Calculated properties

Q: What does GGA-PBEsol give for Sc2NiGa3 in #156?
A: The minimum optical phonon frequency ω_min at the Γ point (imaginary modes negative) is 120.9 cm-1.

Q: What does B1WC give for MgSiAs2 in #33?
A: The calculated Eg is 2.22 eV.
Experimentally, MgSiAs2 (I-42d) has a band gap of 1.83 eV.

Task: estimate the r²SCAN result for Ga2AlSb3 in #22.
Answer: electronic density of states near the Fermi level (within about 0.4 eV) 0.370 states/eV per atom

Task: estimate the DFT-LDA result for Ca2PdO4 in Cmmm.
Answer: formation energy per atom -2.40 eV per atom

Task: estimate the HSE result for SrTaO3 in #74.
Answer: electronic density of states near the Fermi level (within about 0.4 eV) 0.197 states/eV per atom

Q: What does GGA-PBEsol give for CdZrPbO5 in #2?
A: The G_VRH is 42.19 GPa, the Young's modulus E in the Hill approximation is 115.1 GPa, the Hill-averaged Poisson ratio is 0.364, the longitudinal acoustic velocity (polycrystalline average) is 5.177 km s⁻¹ and the S-wave velocity of the polycrystalline material is 2.391 km s⁻¹.

Task: estimate the GGA-PBEsol result for ordered Cd0.5Zn0.5O in #21.
Answer: volume per atom 13.7 Å³ per atom

Q: What does r²SCAN give for ordered Rb0.5Na0.5LiSe in #99?
A: The formation energy per atom is -1.35 eV per atom.

Q: What does GGA-PBEsol give for wolframite-type MgWO4 (under biaxial strain of -0.8% in the (001) plane)?
A: The energy relative to the unstrained structure is 1.138 meV per atom and the avg. in-plane stress (+ = tension) is -2.121 GPa.

Task: estimate the PET-MAD-S 1.6+D3(BJ) (machine-learned potential) result for ordered InSb0.5P0.5 in #115.
Answer: volume per atom 29.6 Å³ per atom

Q: What does SCAN give for TaNb2Cr2Mo in #65 (under biaxial strain of -2.4% in the (010) plane)?
A: The electronic density of states near the Fermi level (within about 0.2 eV) is 0.732 states/eV per atom.

Task: estimate the r²SCAN+rVV10 result for PbGeO4 in #109.
Answer: volume per atom 11.5 Å³ per atom

Task: estimate the PET-OMat-S (machine-learned potential) result for Ca2Rh3Al in #166.
Answer: minimum optical phonon frequency ω_min at the Γ point (imaginary modes negative) 86.24 cm-1

Task: estimate the HSE result for CsScTe2 in #166.
Answer: calculated Eg 1.62 eV

Task: estimate the r²SCANh result for AlBN2 in #26 (under biaxial strain of -0.5% in the (001) plane).
Answer: calculated direct band gap 6.084 eV

Task: estimate the GGA-PBEsol result for BeHF in #24 (under biaxial strain of -2% in the (100) plane).
Answer: total (electronic + ionic) dielectric constant 3.7

Task: estimate the r²SCAN result for ScBiSbInO6 in #146 (P = 2 GPa).
Answer: volume per atom 14.3 Å³ per atom

Task: estimate the TM result for RuGa2Al6 in P-62m.
Answer: formation energy per atom -0.21 eV per atom

Task: estimate the r²SCAN result for Hg3PbS3Te in #31.
Answer: formation energy per atom -0.28 eV per atom

Q: What does optB88-vdW give for Y2AsN in #123?
A: The volume per atom is 20.0 Å³ per atom.

Q: What does r²SCAN+D3(BJ) give for La2OS2 in #129?
A: The hole eff. mass (directional harmonic avg.) is 1.189 mₑ.

Task: estimate the PET-OMAD-S+D3(BJ) (machine-learned potential) result for ordered Cd0.25Zn0.5Hg0.25Se0.25Te0.75 in #8.
Answer: minimum optical phonon frequency ω_min at the Γ point (imaginary modes negative) 17.15 cm-1

Task: estimate the GGA-PBEsol result for CsRb2RhF6 in R-3.
Answer: C44 8.07 GPa, highest zone-center phonon frequency of the computed cell 512.4 cm-1, energy relative to the composition-weighted average of Cs3RhF6 and Rb3RhF6 in their R-3 forms 14.30 meV per atom, Hill-averaged Poisson ratio 0.377, longitudinal acoustic velocity (polycrystalline average) 3.053 km s⁻¹ and S-wave velocity of the polycrystalline material 1.357 km s⁻¹

Q: What does GGA-PBEsol give for rutile-type IrO2 (+3% axial strain in the [001] direction)?
A: The volume per atom is 10.6 Å³ per atom.
In the lab, unstrained IrO2 (P42/mnm) shows a volume of 10.68 Å³/atom (diffraction).

Task: estimate the GGA-PBEsol result for KCsS in #194.
Answer: formation energy per atom -0.92 eV per atom

Q: What does GGA-PBEsol give for Pt2CuZn5 in #139 (remark: without LO-TO splitting)?
A: The highest phonon wavenumber at q = 0 (without LO–TO splitting) is 225 cm-1.

Task: estimate the r²SCAN result for Zr3Cu4Ga2 in #189.
Answer: volume per atom 16.0 Å³ per atom

Task: estimate the r²SCAN result for wolframite-type InVO4 (under biaxial strain of -0.75% in the (100) plane).
Answer: minimum optical phonon frequency ω_min at the Γ point (imaginary modes negative) 86.88 cm-1, ε∞ (isotropic average) 6.122 and long-wavelength refractive index n∞ averaged over polarisation directions 2.474

Q: What does r²SCAN+D3(BJ) give for NbS2 in #166 (remark: without LO-TO splitting)?
A: The highest phonon wavenumber at q = 0 (without LO–TO splitting) is 402 cm-1.
In the lab, NbS2 (3-layer polytype, R3m) shows a highest zone-centre phonon of 450 cm⁻¹ (Raman spectroscopy).

Q: What does HSE give for Ta5W in #65?
A: The volume per atom is 17.7 Å³ per atom.

Q: What does r²SCAN+D3(BJ)-ATM give for Cs4BeSb2 in #166?
A: The minimum optical phonon frequency ω_min at the Γ point (imaginary modes negative) is 25.00 cm-1, the ε∞ (isotropic average) is 4.573 and the long-wavelength refractive index n∞ averaged over polarisation directions is 2.139.

Q: What does HISS give for Tl2ZrF6 in P-3m1 (+1% biaxial strain in the (0001) plane)?
A: The calculated Eg is 6.46 eV.